Simulation summary

B7Fe3IO13 (space group R3c) / r²SCAN+U / maximum spin moment within an atomic sphere 3.40 μB / avg. spin splitting (VBM − 1 eV to VBM) 0.016 eV / average spin splitting within 1 eV above the conduction band minimum 0.009 eV / energy of the lowest competing magnetic order relative to the lowest altermagnetic order 3.9 meV per magnetic atom
CsMnI3 (space group P63/mmc) / r²SCAN+U+rVV10 / maximum spin moment within an atomic sphere 4.60 μB / energy of the lowest competing magnetic order relative to the lowest altermagnetic order -0.5 meV per magnetic atom [observed: ordered moment = 3.7 μB (powder, for Mn, neutron diffraction)]
C3Nb4S3V2 (space group C2/c) / r²SCAN / maximum spin moment within an atomic sphere 1.05 μB / energy of the lowest competing magnetic order relative to the lowest altermagnetic order -48 meV per magnetic atom
BaO9V4 (space group P2/c) / r²SCAN+U / maximum spin moment within an atomic sphere 0.78 μB / energy of the lowest competing magnetic order relative to the lowest altermagnetic order -6.2 meV per magnetic atom
Bi2CrO6Pa (space group P1) / r²SCAN+U / maximum spin moment within an atomic sphere 2.62 μB
Cu2PtO4 (space group C2/m) / r²SCAN+U / maximum spin moment within an atomic sphere 0.63 μB
Li3Mg2O6Re (space group C2/m) / r²SCAN / maximum spin moment within an atomic sphere 0.91 μB
Pd8V2Zr (space group C2/m) / r²SCAN / maximum spin moment within an atomic sphere 1.81 μB
Li2MnSiO4 (space group Pmn21) / r²SCAN+U / maximum spin moment within an atomic sphere 4.08 μB / energy of the lowest competing magnetic order relative to the lowest altermagnetic order -3.4 meV per magnetic atom
Ce3LiRb4Te8 (space group R-3m) / r²SCAN+rVV10 / maximum spin moment within an atomic sphere 0.66 μB
HNpO (space group R-3m) / r²SCAN / maximum spin moment within an atomic sphere 3.22 μB
CmMnAsO (space group P4/nmm) / r²SCAN / maximum spin moment within an atomic sphere 6.35 μB